DFT results

DFT (PBE) predicts that the Na-Ag-Al compound NaAg3Al in #191 has a calculated band gap of 0.00 eV.

DFT (PBEsol) gives HgSb3 in Pm-3m a calculated band gap of 0.00 eV.

GW (G0W0@LDA) gives CaMg2Sb2 in P-3m1 (-1% uniaxial strain along [11-20]) a calculated band gap of 1.44 eV.

DFT (r2SCAN) gives WMo3 in P2/m (+1.5% biaxial strain in the (001) plane) a calculated band gap of 0.00 eV.

mBJ predicts that ordered Hf0.25Zr0.25Ti0.5O2 in #21 (-3% axial strain in the [010] direction) has a calculated band gap of 3.10 eV.

HSEsol gives B1 O4 Sb1 in #152 a calculated band gap of 3.97 eV.

r²SCAN0 gives alpha-quartz GeO2 a calculated band gap of 6.50 eV. In experiments on it, the band gap is 6.6 eV (hexagonal, quartz type).

DFT (PBEsol) predicts that hexagonal CdS has a calculated band gap of 0.98 eV. As measured, CdS (P63mc) has a band gap of 2.42 eV (wurtzite, at Γ).

HSE06@PBE gives zincblende GaP a calculated band gap of 2.27 eV. Experimentally, it has a band gap of 2.26 eV (zinc blende, indirect).

DFT (PBE) gives hafnium tungsten oxide (HfWO5) in #31 (-1.2% axial strain in the [100] direction) a calculated band gap of 0.99 eV.

GW (G0W0@PBEsol) predicts that hafnium tin oxide (Hf3SnO8) in #115 has a calculated band gap of 4.24 eV.

DFT (PBE) predicts that C1 N4 Nb4 W1 in #156 has a calculated band gap of 0.00 eV.

DFT (LDA) gives molybdenum iron boride (MoFeB) in #69 a calculated band gap of 0.00 eV.

hybrid DFT (HSE06) predicts that hexagonal-diamond Ge (-3% (0001) biaxial strain) has a calculated band gap of 0.23 eV.

rev-vdW-DF2 gives WMoSe4 in P-6m2 (+2% biaxial strain in the (0001) plane) a calculated band gap of 0.73 eV. As measured, Mo0.5W0.5Se2 (monolayer, P63/mmc) has an optical gap of 1.57 eV (monolayer, 300 K, photoluminescence).

DFT (LDA) predicts that zirconium lead sulfide (ZrPbS) in #129 (1.5 GPa) has a calculated band gap of 0.00 eV.

DFT (PBEsol) predicts that MgPdZn in Imma has a calculated band gap of 0.00 eV.

GW (G0W0@PBE) gives potassium gallium fluoride (KGaF4) in #119 a calculated band gap of 9.43 eV.

DFT (PBEsol) predicts that O5 P1 W1 in #62 (-0.5% (001) biaxial strain) has a calculated band gap of 0.00 eV.

DFT (LDA) gives Ruddlesden–Popper KLaTiO4 (+2% (001) biaxial strain) a calculated band gap of 2.31 eV. As measured, unstrained KLaTiO4 (P4/nmm) has a band gap of 4.09 eV (powder).

DFT (LDA) gives S1 Se2 Zn3 in #44 a calculated band gap of 1.41 eV.

DFT (r2SCAN) predicts that CrCTe in Pmn21 (+2% biaxial strain in the (010) plane) has a calculated band gap of 0.00 eV.

DFT (PBEsol) gives CoCl2 in P-3m1 (on the lattice of CoBr2) a calculated band gap of 0.19 eV. Experimentally, unstrained CoCl2 (R-3m) has an optical gap of 3.35 eV (single crystal, charge-transfer absorption edge).

GW (G0W0@PBE) gives InOBr in Pmmn (+3% uniaxial strain along [010]) a calculated band gap of 3.43 eV.